{"compound": "gallium oxybromide", "space_group": "#29", "method": "r2SCAN+rVV10 shifted to the HSE06 gap", "n(0)": 1.81, "clamped-ion dielectric permittivity ε(∞)": 3.28, "RI at 589 nm": 1.85, "Δn (long-wavelength limit)": 0.181, "birefringence Δn at 589 nm": 0.198, "Abbe number": 29}
{"compound": "Sc3AlO6", "space_group": "#148", "method": "r2SCAN shifted to the HSE06 gap", "n(0)": 1.92, "clamped-ion dielectric permittivity ε(∞)": 3.71, "RI at 589 nm": 1.95, "Δn (long-wavelength limit)": 0.006, "birefringence Δn at 589 nm": 0.006, "Abbe number": 46}
{"compound": "C6H5Ag2BrO5S", "space_group": "#14", "method": "r2SCAN+rVV10 shifted to the HSE06 gap", "n(0)": 1.88, "clamped-ion dielectric permittivity ε(∞)": 3.54, "RI at 589 nm": 1.94, "Δn (long-wavelength limit)": 0.203, "birefringence Δn at 589 nm": 0.231, "Abbe number": 20}
{"compound": "PaNpO6", "space_group": "#139", "method": "r2SCAN shifted to the HSE06 gap + spin-orbit coupling", "n(0)": 2.06, "clamped-ion dielectric permittivity ε(∞)": 4.23, "RI at 589 nm": 2.15, "Δn (long-wavelength limit)": 0.042, "birefringence Δn at 589 nm": 0.053, "lowest photon energy with direct absorption coefficient α_dir ≥ 1 μm⁻¹ [eV]": 2.84}
{"compound": "CaMg3GeN4", "space_group": "Cm", "method": "r2SCAN shifted to the HSE06 gap", "n(0)": 2.18, "clamped-ion dielectric permittivity ε(∞)": 4.74, "RI at 589 nm": 2.28, "Δn (long-wavelength limit)": 0.034, "birefringence Δn at 589 nm": 0.042, "lowest photon energy with direct absorption coefficient α_dir ≥ 1 μm⁻¹ [eV]": 2.77}
{"compound": "PbTe5O11", "space_group": "C2/c", "method": "r2SCAN shifted to the HSE06 gap", "n(0)": 2.13, "clamped-ion dielectric permittivity ε(∞)": 4.54, "RI at 589 nm": 2.20, "Δn (long-wavelength limit)": 0.101, "birefringence Δn at 589 nm": 0.116, "Abbe number": 23}
{"compound": "AsTeSe2", "space_group": "P1", "method": "r2SCAN+rVV10 shifted to the HSE06 gap", "n(0)": 2.92, "clamped-ion dielectric permittivity ε(∞)": 8.52, "RI at 589 nm": 3.59, "Δn (long-wavelength limit)": 0.404, "birefringence Δn at 589 nm": 0.780, "lowest photon energy with direct absorption coefficient α_dir ≥ 1 μm⁻¹ [eV]": 1.67}
{"compound": "cesium hexafluoroantimonate", "space_group": "#166", "method": "r2SCAN shifted to the HSE06 gap", "n(0)": 1.42, "clamped-ion dielectric permittivity ε(∞)": 2.02, "RI at 589 nm": 1.43, "Δn (long-wavelength limit)": 0.008, "birefringence Δn at 589 nm": 0.009, "Abbe number": 89, "experiment": "CsSbF6 (R-3): refractive index 1.406 (powder, at 589 nm, along c, grain immersion in white light)"}
{"compound": "SrTi3(BO3)4", "space_group": "#5", "method": "r2SCAN+U shifted to the HSE06 gap", "n(0)": 1.99, "clamped-ion dielectric permittivity ε(∞)": 3.97, "RI at 589 nm": 1.79, "Δn (long-wavelength limit)": 0.101, "birefringence Δn at 589 nm": 0.335, "lowest photon energy with direct absorption coefficient α_dir ≥ 1 μm⁻¹ [eV]": 1.58}
{"compound": "Rb4AgBr5", "space_group": "#79", "method": "r2SCAN+rVV10 shifted to the HSE06 gap", "n(0)": 1.68, "clamped-ion dielectric permittivity ε(∞)": 2.83, "RI at 589 nm": 1.71, "Δn (long-wavelength limit)": 0.013, "birefringence Δn at 589 nm": 0.013, "Abbe number": 33}
{"compound": "TbHoO2(CN2)", "space_group": "P3m1", "method": "r2SCAN shifted to the HSE06 gap", "n(0)": 1.95, "clamped-ion dielectric permittivity ε(∞)": 3.81, "RI at 589 nm": 1.99, "Δn (long-wavelength limit)": 0.322, "birefringence Δn at 589 nm": 0.352, "Abbe number": 38}
{"compound": "Li3V2(HPO4)2(PO4)2", "space_group": "#1", "method": "r2SCAN+U shifted to the HSE06 gap", "n(0)": 1.82, "clamped-ion dielectric permittivity ε(∞)": 3.32, "RI at 589 nm": 1.47, "Δn (long-wavelength limit)": 0.160, "birefringence Δn at 589 nm": 0.764, "lowest photon energy with direct absorption coefficient α_dir ≥ 1 μm⁻¹ [eV]": 1.84}
{"compound": "Rb4Bi2O5", "space_group": "#8", "method": "r2SCAN shifted to the HSE06 gap", "n(0)": 1.81, "clamped-ion dielectric permittivity ε(∞)": 3.29, "RI at 589 nm": 1.87, "Δn (long-wavelength limit)": 0.075, "birefringence Δn at 589 nm": 0.087, "Abbe number": 19}
{"compound": "Na2BiSbO4", "space_group": "#5", "method": "r2SCAN shifted to the HSE06 gap", "n(0)": 2.13, "clamped-ion dielectric permittivity ε(∞)": 4.53, "RI at 589 nm": 2.27, "Δn (long-wavelength limit)": 0.151, "birefringence Δn at 589 nm": 0.265, "lowest photon energy with direct absorption coefficient α_dir ≥ 1 μm⁻¹ [eV]": 2.31}
{"compound": "Ba3OSeS", "space_group": "P21/m", "method": "r2SCAN+rVV10 shifted to the HSE06 gap", "n(0)": 2.03, "clamped-ion dielectric permittivity ε(∞)": 4.14, "RI at 589 nm": 2.14, "Δn (long-wavelength limit)": 0.048, "birefringence Δn at 589 nm": 0.083, "lowest photon energy with direct absorption coefficient α_dir ≥ 1 μm⁻¹ [eV]": 2.93}
{"compound": "chromium(II) diphosphate", "space_group": "#12", "method": "r2SCAN+U shifted to the HSE06 gap", "n(0)": 1.69, "clamped-ion dielectric permittivity ε(∞)": 2.85, "RI at 589 nm": 1.70, "Δn (long-wavelength limit)": 0.049, "birefringence Δn at 589 nm": 0.051, "Abbe number": 60}
{"compound": "Y3VO7", "space_group": "C2221", "method": "r2SCAN shifted to the HSE06 gap", "n(0)": 2.21, "clamped-ion dielectric permittivity ε(∞)": 4.87, "RI at 589 nm": 2.33, "Δn (long-wavelength limit)": 0.048, "birefringence Δn at 589 nm": 0.061, "Abbe number": 12}
{"compound": "Sr4Nb2O9", "space_group": "C2/c", "method": "r2SCAN shifted to the HSE06 gap", "n(0)": 2.01, "clamped-ion dielectric permittivity ε(∞)": 4.04, "RI at 589 nm": 2.06, "Δn (long-wavelength limit)": 0.014, "birefringence Δn at 589 nm": 0.016, "Abbe number": 30}
{"compound": "ordered Sn0.5Ge0.5O2", "space_group": "#109", "method": "r2SCAN shifted to the HSE06 gap", "n(0)": 1.94, "clamped-ion dielectric permittivity ε(∞)": 3.77, "RI at 589 nm": 1.98, "Δn (long-wavelength limit)": 0.077, "birefringence Δn at 589 nm": 0.072, "Abbe number": 36}
{"compound": "NaTlInCl3", "space_group": "P21/m", "method": "r2SCAN+rVV10 shifted to the HSE06 gap", "n(0)": 2.43, "clamped-ion dielectric permittivity ε(∞)": 5.89, "RI at 589 nm": 2.13, "Δn (long-wavelength limit)": 0.691, "birefringence Δn at 589 nm": 0.724, "lowest photon energy with direct absorption coefficient α_dir ≥ 1 μm⁻¹ [eV]": 1.28}
{"compound": "Rb2CeCu2Se4", "space_group": "#12", "method": "r2SCAN+rVV10 shifted to the HSE06 gap", "n(0)": 2.63, "clamped-ion dielectric permittivity ε(∞)": 6.93, "RI at 589 nm": 3.00, "Δn (long-wavelength limit)": 0.575, "birefringence Δn at 589 nm": 0.991, "lowest photon energy with direct absorption coefficient α_dir ≥ 1 μm⁻¹ [eV]": 1.33}
{"compound": "CaFeV(P2O7)2", "space_group": "#1", "method": "r2SCAN+U shifted to the HSE06 gap", "n(0)": 1.70, "clamped-ion dielectric permittivity ε(∞)": 2.88, "RI at 589 nm": 1.73, "Δn (long-wavelength limit)": 0.045, "birefringence Δn at 589 nm": 0.050, "lowest photon energy with direct absorption coefficient α_dir ≥ 1 μm⁻¹ [eV]": 2.65}
{"compound": "HgScNpO6", "space_group": "#149", "method": "r2SCAN shifted to the HSE06 gap", "n(0)": 2.27, "clamped-ion dielectric permittivity ε(∞)": 5.15, "RI at 589 nm": 2.38, "Δn (long-wavelength limit)": 0.182, "birefringence Δn at 589 nm": 0.209, "Abbe number": 13}
{"compound": "Rb4Fe2S5", "space_group": "#2", "method": "r2SCAN+rVV10 shifted to the HSE06 gap", "n(0)": 2.07, "clamped-ion dielectric permittivity ε(∞)": 4.29, "RI at 589 nm": 2.24, "Δn (long-wavelength limit)": 0.192, "birefringence Δn at 589 nm": 0.260, "lowest photon energy with direct absorption coefficient α_dir ≥ 1 μm⁻¹ [eV]": 2.60}